Mo2SeS3 [P21/m], temperature: 300 | r2SCAN+rVV10 | largest eigenvalue of κ_lat (r2SCAN, phonon BTE, T = 300 K) 67.87 W/m·K | r2SCAN-BTE orientationally averaged lattice thermal conductivity at 300 K in the isotopically pure limit 45.80 W/m·K | Γ_4ph/Γ_total of heat-carrying phonons at 300 K (r2SCAN, BTE) 1.8 % | phonon mean free path at which the normalized cumulative κ_L reaches 0.5 (BTE with r2SCAN, T = 300 K) 147.6 nm | a-axis lattice thermal conductivity at 300 K (r2SCAN, phonon BTE) 51.36 W/m·K | κ_lat,b (300 K, BTE, r2SCAN) 67.87 W/m·K
GaS [R-3m] | a photodiode's simulation (drift-diffusion, with HSE06's gap and AMSET on r2SCAN's bands) (remark: for evenly absorbed light, since the calculation absorbs none) | bandwidth (BW) as a photodiode 23.53 GHz | photodiode saturation current density 5650.8 A/cm²
chalcopyrite AgGaSe2 [I-42d], (102) surface | r²SCAN | surface formation energy 0.38 J/m2
Mg6MnO8 [Fm-3m] | HSE06 | phonon mean free path at 50% cumulative lattice thermal conductivity at 300 K (BTE, HSE06) 41.6 nm | fractional four-phonon scattering rate Γ_4/Γ_tot of heat-carrying phonons at 300 K from the HSE06 Boltzmann transport equation (BTE) 3.7 %
Li3Nb4VO12 [P1] | r²SCAN (remark: the magnetic order is undecided) | net spin moment 0.10 μB per atom
Hf3Sn [P63/mmc], spin-orbit: if heavy | Eliashberg theory (on r2SCAN's linear response, with PBEsol's spin-orbit correction) | clean-limit coherence length (r2SCAN, with any SOC correction) 113 nm | relative spread of the superconducting gap over the Fermi surface (r2SCAN, with any SOC correction) 55 % | r2SCAN λ⟨ω²⟩ with spin-orbit correction where applied 93 meV²
MgCd2ZnTe4 [I-4] | r2SCAN+rVV10 | shear modulus 16 GPa | tensile modulus 42 GPa
GaAlSb2 [P-4m2], temperature: 300, mass of: Ga, mass: 114.8 | Boltzmann equation in r2SCAN+rVV10, with Ga's mass set to 114.8 | relative coherence contribution to the lattice thermal conductivity at 300 K (BTE, r2SCAN, one element's mass changed) 0.00 % | four-phonon contribution to the total scattering rate of heat-carrying phonons at 300 K with one element's mass modified (BTE, r2SCAN) 14.0 % | phonon MFP at 50% κ_L accumulation at 300 K from the r2SCAN BTE with the atomic mass of one element modified 246.1 nm | a-axis lattice thermal conductivity κ_lat at 300 K with mass substitution on one element (r2SCAN, phonon BTE) 23.74 W/m·K | κ_l,b (300 K, BTE, r2SCAN, mass substitution on one element) 23.74 W/m·K | phonon thermal conductivity in the c direction at 300 K from the BTE with r2SCAN force constants and one element assigned a different mass 20.24 W/m·K
Tm2SnTe [I41/amd] | r2SCAN+rVV10 | ΔH_f -1.20 eV/atom
HgCdTe2 [P-4m2] | HSE06 | theoretical E_gap 0.72 eV
Ca2TaMoO6 [P21/m] | r2SCAN+U | lowest optical phonon frequency 92 1/cm
Mg2PdAg [P4/mmm] | r²SCAN | shear modulus 32 GPa | tensile modulus 84 GPa
Hf6N [P-31m] | the bands' velocities (r2SCAN, with PBEsol's spin-orbit correction) | r2SCAN plasma energy including any spin-orbit correction 2.32 eV
α-lithium aluminum hexahydride(01-12) | r2SCAN+rVV10 | surface formation energy 0.55 J/m2
double perovskite La2MgMnO6(112) | r2SCAN+U | surface formation energy 1.37 J/m2
Ni2FePdO6 [R3] | r2SCAN+U | thermal-conductivity-weighted median phonon mean free path Λ_50 at 300 K (Boltzmann transport, r2SCAN with Hubbard U) 64.4 nm | Γ_4ph/Γ_total of heat-carrying phonons at 300 K (r2SCAN+U, BTE) 2.0 %
Sr4ZrN4 [P-1] | phonons at Γ and the response to a field (r2SCAN+rVV10) | static dielectric constant used in AMSET 16.1 | effective polar optical phonon energy 47 meV
Sc5Ga2Sb(011) [Cmcm] | r2SCAN+rVV10 | workfunction 3.46 eV
Tb2Rh3Sn5 [Cmc21] | r2SCAN, with independent particles | film k at 193 nm 2.33 | index of refraction of the film at 193 nm 1.51
Nb6InC4 [Cmcm] | r²SCAN | r2SCAN plasma frequency 3.00 eV | line resistivity at 8 nm linewidth and 300 K (square cross-section, r2SCAN) 60.8 uOhm cm | r2SCAN electron-phonon resistivity at 77 K in the Ziman approximation 6.19 uOhm cm | Drude relaxation time at 300 K (r2SCAN) 10.1 fs | temperature coefficient of resistivity (TCR) due to electron-phonon scattering at 300 K 0.413 % per K | r2SCAN electrical resistivity anisotropy ratio (max/min) 1.72
CaSb2Te4 [R-3m] | HSE06+D3 | V/N 30.6 Å³ per atom
CaAl2Se2S2 [R-3m] | r2SCAN+rVV10 | V/N 24.2 Å³ per atom
ScTaN2 [P63/mmc] | r²SCAN | fraction of the positive contribution to thermal expansion canceled by modes with negative Grüneisen parameters at 300 K (r2SCAN) 0.00 % | direction-averaged CLTE at 300 K (full QHA with r2SCAN) 5.5 ppm/K
tetrarooseveltite (bismuth arsenate) | r2SCAN+rVV10 | V/N 12.5 Å³ per atom [lab value: volume = 12.58 Å³/atom (diffraction)]
UWO5 [Pcca] | r²SCAN | calculated density 8.41 g cm⁻³ | signed distance to the hull of all other phases (positive above) 4 meV per atom | cohesive energy 6.85 eV/atom
Ba2Pt3Ge5 [Ibam], (321) surface | r²SCAN | surface formation energy 0.78 J/m2
YAG garnet(110) | r²SCAN | surface formation energy 2.24 J/m2
CaHf(BO3)2 [R-3], temperature: 300, mass of: Hf, mass: 118.7 | Boltzmann equation in r2SCAN, with Hf's mass set to 118.7 | r2SCAN Boltzmann-transport lattice thermal conductivity κ_lat at 300 K, averaged over x, y and z, with the mass of one element artificially changed 7.32 W/m·K | maximum directional κ_L at 300 K from the r2SCAN phonon Boltzmann transport equation with one element's mass modified 8.44 W/m·K | lattice thermal conductivity along the least conductive direction at 300 K (BTE, r2SCAN, one element's atomic mass modified) 5.07 W/m·K | ratio of maximum to minimum directional lattice thermal conductivity at 300 K from the Boltzmann transport equation with r2SCAN and an altered atomic mass for one element 1.66 | κ_lat (avg., isotopically pure, 300 K, r2SCAN-BTE, mass of one element modified) 7.44 W/m·K | mean fractional linewidth ⟨Γ/ω⟩ at T = 300 K from the phonon BTE (r2SCAN, one element assigned a different mass) 1.54 %
Sc4CoPd3 [P4/mmm] | r²SCAN | ΔH_f -0.77 eV/atom
La4Sb2I3 [P-3m1] | r2SCAN+rVV10 | incompressibility 29 GPa
MgTc [P4/nmm] | r2SCAN+rVV10 | shear modulus 78 GPa | tensile modulus 186 GPa
Ta3Mo [Fm-3m] | r²SCAN | shear modulus 63 GPa | tensile modulus 173 GPa